[HSE06 hybrid DFT] GeZr2TiO8 (Cmm2): calculated smallest direct gap = 3.853 eV
[HISS+SOC] cubic perovskite rubidium tantalate: calculated smallest direct gap = 4.446 eV
[HSE06 hybrid DFT] Cd3STe2 (Imm2): calculated smallest direct gap = 1.401 eV
[r²SCAN+rVV10] delafossite silver aluminium oxide (R-3m), pressurized to 6 GPa: calculated smallest direct gap = 3.275 eV
[HSE06 hybrid DFT] Ag3In2I5 (C2/m): calculated smallest direct gap = 2.615 eV
[GW (G0W0@HSE06)] cadmium silicon diphosphide (CdSiP2) (I-42d), pressurized to 2 GPa: calculated smallest direct gap = 1.999 eV; vs experiment: CdSiP2 (I-42d) at ambient pressure: smallest direct gap = 2.71 eV (300 K, reflectance spectra)
[r²SCANh] Ag2CdGeS2Se2 (Fmm2), in the Ag2CdSiS2Se2 lattice: calculated smallest direct gap = 1.158 eV
[MS-PBEl] In3GaSe4 (R3m), +1.5% biaxial strain in the (0001) plane: calculated smallest direct gap = 0.380 eV
[DFT-LDA] ordered ZnS0.5Se0.25Te0.25 (Pm), [100] axis strained by +1.6%, remaining dimensions unchanged: calculated smallest direct gap = 0.772 eV
[HSE06+D3(BJ)] ZrSn2S2Se4 (P3m1), -1.2% strain applied along the [0001] axis: calculated smallest direct gap = 1.535 eV, energy relative to the unstrained cell = 0.466 meV/atom, uniaxial stress, positive in tension = -0.550 GPa
[HSE06 hybrid DFT] zirconium orthogermanate (ZrGeO4) (I4_1/amd), +0.5% (001) biaxial strain: calculated smallest direct gap = 6.301 eV
[HSE06 hybrid DFT] YInS2 (R-3m), in the ScInS2 lattice: calculated smallest direct gap = 1.915 eV
[HSE06 hybrid DFT] In5AlAs2Sb4 (P3m1), in the Ga5AlAs2Sb4 lattice: calculated smallest direct gap = 0.675 eV
[mBJ] BaMg2P2 (Fddd): calculated smallest direct gap = 1.738 eV
[DFT (PBEsol)] InAlTe3 (P2_1/m), in the BiAlTe3 lattice: calculated smallest direct gap = 0.600 eV
[HSE12s] Ag2ScF5 (Immm), pressurized to 1.5 GPa: calculated smallest direct gap = 3.969 eV
[r²SCAN+D3(BJ)] chalcopyrite zinc tin nitride, -1% (001) biaxial strain: calculated smallest direct gap = 0.402 eV
[WC] CsAg2ScP2O8 (P-3m1): calculated smallest direct gap = 2.240 eV
[HSE06 hybrid DFT] ordered LiTaSe0.5S1.5 (P3m1): calculated smallest direct gap = 1.765 eV
[TASK] wurtzite cadmium monosulfide (P6_3mc), (0001) biaxial strain, ε∥ = +4.5%, ε⊥ = 0: calculated smallest direct gap = 2.422 eV; vs experiment: unstrained CdS (P63mc): band gap = 2.5 eV
[DFT-LDA] ScGaN2 (Cmmm): calculated smallest direct gap = 1.026 eV
[GW (G0W0@HSE06)] MgCd2WO6 (R3): calculated smallest direct gap = 4.514 eV
[rSCAN] TiIrBi (F-43m), pressurized to 2 GPa: calculated smallest direct gap = 1.280 eV
[HSE06 hybrid DFT] Cu2SiSTeSe (P2_1): calculated smallest direct gap = 1.671 eV
[r²SCAN+D4] Ca2SF2 (P-3m1), strained +3% in shear between [0001] and [1-100]: calculated smallest direct gap = 4.032 eV
[r²SCAN+D3(BJ)+SOC] wurtz-stannite Ag2CdSiS4: calculated smallest direct gap = 1.561 eV; vs experiment: band gap = 2.56 eV (powder, diffuse reflectance)
[DD-RSH-CAM] yttrium oxyselenide (Y2O2Se) (P-3m1), +3.6% (0001) biaxial strain: calculated smallest direct gap = 4.070 eV
[BEEF-vdW] BiSbV2O8 (P2), +1.5% (100) biaxial strain: calculated smallest direct gap = 2.413 eV
[PBE0] ordered PbS0.2Se0.4Te0.4 (R3m): calculated smallest direct gap = 1.465 eV
[r²SCAN+D3(BJ)] CsRbTlInO4 (P2/m): calculated smallest direct gap = 1.901 eV
[vdW-DF3-opt1] Li2TlGaTe4 (I-4), +2% strain applied along the [001] axis: calculated smallest direct gap = 0.986 eV
[DFT-LDA] MgAl2SnO6 (R3), +1.5% biaxial strain in the (0001) plane, other dimensions held: calculated smallest direct gap = 3.227 eV